DFT results

Within MACE-MPA-0 (machine-learned potential), cubic HgTe (space group F-43m, cubic) is found to have a shear modulus (Hill average) of 14.54 GPa, a Young's modulus (Hill average) of 38.70 GPa, an elastic constant C11 of 49.33 GPa, an elastic constant C12 of 32.47 GPa, an elastic constant C44 of 20.94 GPa and a Poisson's ratio (Hill average) of 0.331. Experimentally, it has a shear modulus of 14.7 GPa, a Young's modulus of 39.4 GPa (290 K, Hill average from single-crystal stiffnesses), a C11 of 54.8 GPa (zincblende, 290 K), a C12 of 36.76 GPa (single crystal, 290 K, ultrasonic), a C44 of 22.2 GPa and a Poisson's ratio of 0.35 (290 K, Hill average from single-crystal stiffnesses).